HSE06 hybrid DFT predicts that ordered HfTa0.5Nb0.5Ge (P-4m2) has a bulk modulus B0 of 168 GPa.
DFT (PBEsol) predicts that AlIn3P4 (Pm-3m) (remark: without LO-TO splitting) has an ω_max(Γ) of 286 1/cm.
DFT (PBEsol) predicts that Sc3GeSe2 (Immm) ([100] axis strained uniaxially by +3%) has a density of states N(E) averaged over approximately EF ± 0.2 eV of 0.335 states/eV per atom, an E(ε) − E(0) of 6.308 meV per atom and a σ (uniaxial, tension positive) of 3.324 GPa.
revPBE0 gives MgCu2GeSe4 (I-42m) (+1.5% uniaxial strain along [001]) a calculated bandgap of 1.9 eV.
r2SCAN meta-GGA gives Ga2Mg2CaN4 (Cm) a formation energy of -0.8 eV per atom.
HSE06 hybrid DFT gives ordered Mg0.5Hg0.25Zn0.25Te (Pmm2) a calculated bandgap of 1.8 eV.
DFT (PBEsol) predicts that YIn2AlN4 (Pm) has a calculated lowest direct bandgap of 0.972 eV.
SevenNet-l3i5 (machine-learned potential) predicts that InLaCN2O2 (P3m1) (remark: without LO-TO splitting) has an ω_max(Γ) of 2096 1/cm.
DFT (PBEsol) gives SnAg4In (C2/m) a volume per atom of 19 Å³/atom.
DFT (PBEsol) predicts that ZnSrBaAs2 (Cmc21) has a bulk modulus B0 of 44 GPa.
HSE06 hybrid DFT gives Cd3Ti4 (P6/mmm) (remark: doubtful) a formation energy of 0.2 eV per atom.
DFT (PBEsol) predicts that ZrSi5N8 (R-3m) has a total (electronic + ionic) dielectric constant of 27.
HSE06 hybrid DFT gives HgCu2GeS2Te2 (Fmm2) a formation energy of -0.3 eV per atom.
PBEsol+D3 predicts that SrSnS3 (R-3c) has a harmonic mean of the directional hole effective masses of 0.350 m0.
r2SCAN+rVV10 gives CdAl2Pd9 (P-3m1) a volume per atom of 15 Å³/atom.
PET-OMat-S (machine-learned potential) gives ZnPb2Br5Cl (Cm) (remark: without LO-TO splitting) an ω_max(Γ) of 227 1/cm.
r2SCAN meta-GGA predicts that Sb6WO12 (R-3) has a highest Γ-point phonon frequency of the simulation cell of 878.5 1/cm.
r2SCAN meta-GGA predicts that lead hafnium oxide (PbHfO3) (R3m) (-1.5% (0001) biaxial strain) has a volume per atom of 14 Å³/atom. Experimentally, unstrained PbHfO3 (Pbam) has a volume of 13.97 Å³/atom (diffraction).
HSE06 hybrid DFT gives GaNiGe (P4/nmm) a density of states N(E) averaged over approximately EF ± 0.4 eV of 0.258 states/eV per atom.
PET-OMat-S (machine-learned potential) predicts that SnMoTi2 (Cmcm) has a volume per atom of 17 Å³/atom.
DFT (PBEsol) predicts that IrWTa2 (Fm-3m) has a lowest q = 0 optical phonon frequency ν_opt (minus sign if imaginary) of 138.8 1/cm, a λ of 0.690 and a conduction-electron mean free path at 300 K of 3.743 nm.
DFT (PBEsol) gives CuAg4 (Fmmm) (remark: doubtful: the k-mesh, or the interpolation on it, may be too coarse) a lattice constant a of 4.024 Å, a b-axis length of 4.037 Å and a unit cell dimension c of 19.22 Å.
r2SCAN meta-GGA gives roquesite (copper indium disulfide) ((001)-plane biaxial strain: +3%, cell clamped out of plane) an E(ε) − E(0) of 17.25 meV per atom and a mean in-plane stress σ∥ (positive = tensile) of 4.060 GPa.
GAM gives ordered Cd0.25Hg0.75S0.25Te0.75 (Amm2) (+0.8% (001) biaxial strain) a lowest q = 0 optical phonon frequency ν_opt (minus sign if imaginary) of 17.89 1/cm.